Computed values

Task: estimate the r2SCAN+rVV10 result for barium tetragermanate (space group #150).
Answer: enthalpy of formation -2.15 eV atom⁻¹

Task: estimate the DFT (r2SCAN) result for alpha-strontium phosphate (space group #166).
Answer: volume 12.8 Å³/atom
In the lab, it shows a volume of 12.69 Å³/atom (diffraction).

Q: What does DFT (r2SCAN) give for B2 Fe1 W2 (space group #71)?
A: The modulus of rigidity (G) is 200 GPa and the Young's modulus of elasticity is 495 GPa.

Q: What does DFT (r2SCAN) give for Cu13 Ge2 (space group #2)?
A: The volume is 12.0 Å³/atom.

Task: estimate the PBE0 result for Ca12V7WO32 (space group P1).
Answer: calculated band gap 3.07 eV

Q: What does the study of doping limits (r2SCAN+rVV10, against HSE06's band edges) give for Ag2 Ge1 In2 Se6 (space group #9)?
A: The n-type dopability limit below the conduction-band minimum (CBM) is -0.01 eV and the Fermi-level limit for hole doping, measured upward from the top of the valence band is 0.34 eV.

Task: estimate the DFT (r2SCAN) result for the Al2 La3 Pd6(310) surface (space group #229).
Answer: γ_surf 1.22 J/m²

Task: estimate the r2SCAN, against HSE06's band edges result for Bi on Te's site in TeSeO4 (space group Ima2).
Answer: acceptor level above the VBM 0.75 eV and deepest defect level measured from the nearest band edge 0.75 eV